DFT results

DFT-LDA gives the (11-20) facet of BiSb (R3m) (4.4 Å film) a mean NN distance of 2.945 Å, a height difference between the highest and lowest nuclei in the film of 2.395 Å and a min. internuclear distance of 2.945 Å. PBE+D3(BJ) gives Sc_Sn in SnMoS2Se2 (P3m1) (1 in 4) a DOS within ~0.4 eV of EF of 0.205 states/eV per atom. RPBE gives the (010) facet of NiAgCu4 (Cm) (7.4 Å film) a DOS within ~0.2 eV of EF of 0.443 states/eV per atom. DFT (PBEsol) predicts that V_N^{0} (site 1 of 2) in beta-Si3N4 (28-atom cell) (remark: doubtful) has a net spin magnetization integrated over the cell of 0.306 μ_B and a largest on-site spin moment of 0.043 μ_B. DFT (PBE) predicts that the (11-20) facet of Ni2Cu (P-3m1) (3.8 Å film) has a spin polarization near the Fermi level of -69.93 % and a largest on-site spin moment of 0.708 μ_B. PBEsol+D3(BJ) gives Cl_S in rock-salt SrS (Fm-3m) (1 in 16) a calculated maximum bandgap in the neighbourhood of the Fermi energy of 2.392 eV and a calculated HOMO-LUMO energy gap ΔEHL of 0.000 eV. In the lab, undoped SrS (Fm-3m) shows a band gap of 4.1 eV. r2SCAN meta-GGA predicts that C_N in wurtzite InN (12.5% C) has a net spin magnetization integrated over the cell of 0.907 μ_B and a largest on-site spin moment of 0.246 μ_B. DFT (PBEsol) predicts that In2AlGaO6 (R3) has a Voigt–Reuss–Hill shear modulus of 82.68 GPa, an E_Hill of 217.3 GPa, a highest Γ-point phonon frequency of the simulation cell of 645.6 cm⁻¹, an E_mix (ref. InGaO3 and InAlO3, both R32) of -1.159 meV per atom, a Poisson's ratio (Hill) of 0.314 and a polycrystalline longitudinal sound velocity of 6.883 km s⁻¹. PBE+D3(BJ) gives the (110) facet of 3C-SiC (7.7 Å film, hydrogen-capped) an electron affinity (EA) of 2.9 eV. HSE06@PBE predicts that V_S^{0} (next to 3 Mg and 1 Zn) in ordered Mg0.25Zn0.75S0.5Se0.5 (P3m1) (32-atom cell) has a calculated maximum bandgap in the neighbourhood of the Fermi energy of 2.261 eV and a calculated HOMO-LUMO energy gap ΔEHL of 2.261 eV. DFT-LDA predicts that a sheet of WMoSTe3 (Pmc21) (1 layer) (remark: doubtful: it includes the strain energy of another functional's geometry) has a heat of formation of -0.3 eV per atom. MACE-MPA-0 (machine-learned potential) predicts that Ru2PtNi (P4mm) has a Voigt–Reuss–Hill shear modulus of 126.5 GPa, an E_Hill of 320.4 GPa, a C11 of 442.6 GPa, a C12 of 107.6 GPa, a C13 of 165.9 GPa and a C33 of 309.7 GPa. DFT (PBEsol) gives a neutral Sb vacancy (next to 3 Sb and 3 Te) in Ge2BiSb3Te8 (Pm) (28-atom cell, from the pure elements) a ΔEf of 0.8 eV. r2SCAN meta-GGA gives P_As in ZrCuSiAs (P4/nmm) (1 in 8) a substitution energy of -0.4 eV. PBEsol+D3(BJ) predicts that V_Zn^{0} (site 1 of 3) in ordered Cd0.4Zn0.6S (Cm) (30-atom cell, from the pure elements) (remark: doubtful: it includes the strain energy of another functional's geometry) has a ΔEf of 4.3 eV. MACE-MPA-0 (machine-learned potential) gives YSc3In2P2N4 (C2/m) (remark: doubtful: the cell and its end members may not have kept one structure) an E_mix (ref. YSc3In2N6 and YSc3In2P6, both C2/m) of 148.7 meV per atom. WC predicts that the (110) surface of anatase TiO2 (I41/amd) (4.0 Å film) (remark: doubtful: it includes the strain energy of another functional's geometry) has a γ_surf of 1.5 J m-2. Experiment gives TiO2 (anatase, I41/amd) a mean surface energy of 0.7 J/m². PET-OMat-S (machine-learned potential) gives ordered Sn0.5Ge0.5Se (Pmc21) (remark: doubtful: it includes the strain energy of another functional's geometry) a heat of formation of -0.3 eV per atom. DFT-LDA gives 1T-PtSe2 (P-3m1) (under +1.5% of biaxial strain in the (0001) plane) a DOS within ~0.4 eV of EF of 0.280 states/eV per atom. MACE-MPA-0+D3(BJ) (machine-learned potential) gives WMoSeS3 (P3m1) a bulk modulus B0 of 66 GPa. HSE06 hybrid DFT predicts that a two-dimensional (2D) nanosheet of ordered In0.5Ga0.5Te (Pm) (2 layers) has an IP of 5.3 eV. DFT (PBEsol) gives a (100) film of TaGa2Al (about 8 Å thick) a workfunction of 4.5 eV. r2SCAN meta-GGA predicts that the (110) facet of thortveitite-type Mg2As2O7 (C2/m) (15.5 Å film) has an electron affinity (EA) of 3.7 eV. MACE-MPA-0 (machine-learned potential) gives ordered Mg0.5Zn0.5In0.5Al1.5O4 (Cm) a polycrystalline shear wave velocity of 3.919 km s⁻¹ and a Debye characteristic temperature from elastic data of 591.8 K. DFT (PBEsol) predicts that the (100) facet of InAl2P2As (Imm2) (8.0 Å film) has a mean NN distance of 2.389 Å, a height difference between the highest and lowest nuclei in the film of 6.728 Å and a min. internuclear distance of 2.325 Å. DFT (PBE) gives Mg6SiSn2 (Immm) a volume per atom of 25 Å3/atom. DFT (PBEsol) predicts that orthorhombic Mo2C has a volume per atom of 12 Å3/atom. DFT (PBEsol) gives the (010) facet of AuSe (C2/m) (3.7 Å film) a γ_surf of 0.6 J m-2. DFT (PBE) predicts that a two-dimensional (2D) nanosheet of ReSTe (P63mc) (1 layer) (remark: doubtful) has a workfunction of 3.7 eV. DFT-LDA gives Pb_Sb (site 2 of 2) in hexagonal GeSb4Te7 (P-3m1) (1 in 12) (remark: doubtful: it includes the strain energy of another functional's geometry) a substitution energy of -0.3 eV. DFT (PBE) gives AlInGa4P4As2 (Cm) a calculated band gap of 1.3 eV. WC gives the (100) facet of NaZnSb (P4/nmm) (6.6 Å film) an IP of 3.3 eV.